PBEsol+SOC predicts that tetragonal Mn2FeSn in P4/mmm (same cell size and shape as Mn2FeGe) has a magnetic moment per atom of 1.4 μB per atom. Measurements on unstrained Mn2FeSn (alloy, P63/mmc) find a saturation moment per atom of 1.045 μB (5 K, neutron powder diffraction). WC predicts that tetragonal La2Mg5Si3 in P4mm has an electronic density of states near the Fermi level (within about 0.2 eV) of 0.417 states/eV per atom. DFT (r2SCAN) gives AuSbS2 in Pnma (at 3 GPa) a volume of 22 A^3/atom. WC gives orthorhombic ScFeC2 in Amm2 an electronic density of states near the Fermi level (within about 0.2 eV) of 0.563 states/eV per atom, a Fermi velocity averaged over the Fermi surface of 2.274 10⁵ m/s, a spin polarization ratio near the Fermi energy of -25.78 % and a maximum atom-resolved spin moment of 0.773 μ_B. DFT (r2SCAN) gives Ti5WFe4 in P4/mmm (at 4 GPa) an electronic density of states near the Fermi level (within about 0.2 eV) of 0.391 states/eV per atom, a VRH shear modulus G of 96.46 GPa, an E_VRH of 252.4 GPa, an elastic stiffness constant C11 of 377.1 GPa, an elastic stiffness constant C12 of 147.0 GPa and an elastic stiffness constant C13 of 144.4 GPa. hybrid DFT (HSE06) gives orthorhombic DyNiAl2 in Cmcm an electronic density of states near the Fermi level (within about 0.2 eV) of 0.369 states/eV per atom, a spin polarization ratio near the Fermi energy of -27.02 % and a maximum atom-resolved spin moment of 5.081 μ_B. rVV10 gives Ta3V2CN4 in P3m1 an electronic density of states near the Fermi level (within about 0.2 eV) of 0.375 states/eV per atom. HSE06+D3 predicts that ZrS2I2 in P-1 has a calculated electronic band gap of 2.1 eV. SOGGA11 gives Li2RuO3 in C2/m (C2 order with 50% unlike pairs) an electronic density of states near the Fermi level (within about 0.4 eV) of 0.479 states/eV per atom. DFT (PBEsol) gives orthorhombic K3Na6SbAs2O12 in I222 a calculated direct gap E_g,dir of 2.982 eV. PET-OMat-S (machine-learned potential) gives monoclinic WHfSiGe3 in C2 a formation energy of -0.2 eV/atom. DFT (r2SCAN) predicts that tetragonal Ti4Mn3Rh in P4/mmm (-4.5% [110] uniaxial strain, lateral dimensions fixed) (remark: doubtful) has an energy relative to the unstrained structure of 28.49 meV/atom. r2SCAN0 predicts that Rb2MnF4 in I4/mmm has a magnetic moment per atom of 0.7 μB per atom. DFT (r2SCAN) gives tetragonal Ge3SnSe2Te2 in P4mm a volume of 27 A^3/atom. DFT (PBEsol) predicts that NbPt2Ni in I4/mmm (on the lattice of HfPt2Ni) has an electronic density of states near the Fermi level (within about 0.2 eV) of 0.511 states/eV per atom, a Fermi velocity averaged over the Fermi surface of 4.186 10⁵ m/s, a VRH shear modulus G of 103.5 GPa, an E_VRH of 268.4 GPa, an elastic stiffness constant C11 of 308.3 GPa and an elastic stiffness constant C12 of 175.2 GPa. hybrid DFT (HSE06) predicts that orthorhombic AgCuZnSnTe4 in Ama2 has a calculated electronic band gap of 0.0 eV.